[r²SCAN+rVV10] In4Se2S (Pnnm): formation energy = -0.56 eV/atom
[DFT-r2SCAN] alpha-KNO3: formation energy = -1.06 eV/atom; vs expt.: formation enthalpy -494.5 kJ/mol (298.15 K, National Bureau of Standards evaluation of thermochemical measurements)
[r²SCAN+rVV10] Hf2B3 (Cmcm): formation energy = -0.98 eV/atom
[DFT-PBEsol] Ni4Ba (P-3): formation energy = 0.04 eV/atom
[DFT-HSE06] SnZn3K2P4 (Cm): formation energy = -0.42 eV/atom
[DFT-HSE06] SnAl2Ga3KP6 (P3m1): formation energy = -0.54 eV/atom
[DFT-r2SCAN] Hf3La4O12 (R-3): formation energy = -3.79 eV/atom
[r²SCAN+rVV10] PtPdH (P-6m2): formation energy = 0.10 eV/atom
[DFT-HSE06] CPN3 (I212121): formation energy = 0.01 eV/atom
[DFT-r2SCAN] TlAgZn2As2S6 (I222): formation energy = -0.49 eV/atom
[DFT-r2SCAN] Ga2CoCu5S8 (I-4m2): formation energy = -0.54 eV/atom
[r²SCAN+rVV10] LiVS2 (P31m): formation energy = -1.38 eV/atom
[DFT-r2SCAN] Zn5Mo (P-3m1): formation energy = 0.00 eV/atom
[r²SCAN+U] Ti4Lu2Ba6O17 (P63/mmc): formation energy = -3.47 eV/atom
[DFT-PBEsol] Be3Re (Pm-3m): formation energy = -0.14 eV/atom
[DFT-r2SCAN] Zr6AlCaN8 (P3m1): formation energy = -1.82 eV/atom
[DFT-r2SCAN] GaGeP (P3m1): formation energy = -0.32 eV/atom
[DFT-r2SCAN] Co2MgLa6 (Immm): formation energy = -0.04 eV/atom
[DFT-r2SCAN] GdFeNi (Imma): formation energy = -0.14 eV/atom
[optB86b-vdW] Mo2SiSe2S4 (P-3m1): formation energy = -0.75 eV/atom
[DFT-r2SCAN] TiPd2O6 (P42/mnm): formation energy = -1.38 eV/atom
[DFT-HSE06] AlN (F-43m): formation energy = -1.49 eV/atom; vs expt.: AlN (P63mc): formation enthalpy -318 kJ/mol (298 K, Kubaschewski thermochemical tables)
[DFT-r2SCAN] CaHfB2O6 (R-3): formation energy = -3.21 eV/atom
[DFT-r2SCAN] RuTcB4 (Pmmn): formation energy = -0.41 eV/atom